Computed values

When Pd3Ni5 in Pm (-2.4% biaxial strain in the (001) plane) is calculated with AM05, the density of states within about 0.2 eV of the Fermi level is 1.862 states/eV per atom, the spin polarisation near the Fermi level is -77.22 % and the largest spin moment on one atom is 0.744 μB.
We ran PBE+D3 on AgCuIn2 in P3m1 and found that its density of states within about 0.2 eV of the Fermi level is 0.351 states/eV per atom and its mean Fermi velocity is 9.163 10⁵ m/s.
We ran PBE on CoPt3Al6 in P3m1 and found that its density of states within about 0.2 eV of the Fermi level is 0.315 states/eV per atom.
When SrCaRe2Bi4 in P4mm (on the lattice of SrCaMn2Bi4) is calculated with rSCAN (remark: doubtful), the density of states within about 0.2 eV of the Fermi level is 0.756 states/eV per atom.
When Pt2Ni2Ga3Al3 in Pm (+3% biaxial strain in the (001) plane) is calculated with RPBE, the density of states within about 0.2 eV of the Fermi level is 0.242 states/eV per atom, the energy relative to the unstrained cell is 19.71 meV/atom and the mean in-plane stress, positive in tension is 6.350 GPa.
When gold dioxide (AuO2) in Cmcm (on the lattice of CuO2) is calculated with PBE+D3(BJ), the density of states within about 0.2 eV of the Fermi level is 0.518 states/eV per atom.
We ran WC on Na6CSe in P-6m2 and found that its density of states within about 0.2 eV of the Fermi level is 0.214 states/eV per atom.
We ran PBE on Ba2TiRuO6 in P4/mmm (+0.5% biaxial strain in the (100) plane) and found that its density of states within about 0.2 eV of the Fermi level is 0.382 states/eV per atom, its spin polarisation near the Fermi level is 18.77 %, its energy relative to the unstrained cell is 0.444 meV/atom and its mean in-plane stress, positive in tension is 1.319 GPa.
When NiPt in R-3m is calculated with WC, the density of states within about 0.2 eV of the Fermi level is 1.583 states/eV per atom, the mean Fermi velocity is 2.954 10⁵ m/s, the spin polarisation near the Fermi level is -58.53 % and the largest spin moment on one atom is 0.793 μB. Experimentally, Ni0.5Pt0.5 (alloy, Fm-3m) has an ordered moment of 0.28 μB (for Ni, magnetic diffuse neutron scattering).
When NaSn2As2 in R-3m (+1.2% uniaxial strain along [1-100]) is calculated with r²SCAN, the density of states within about 0.2 eV of the Fermi level is 0.277 states/eV per atom.
We ran PBE on MoReS2Se2 in P3m1 and found that its density of states within about 0.2 eV of the Fermi level is 0.480 states/eV per atom.
We ran PBEsol on Cu2TlTe2 in I4/mmm and found that its density of states within about 0.2 eV of the Fermi level is 0.346 states/eV per atom.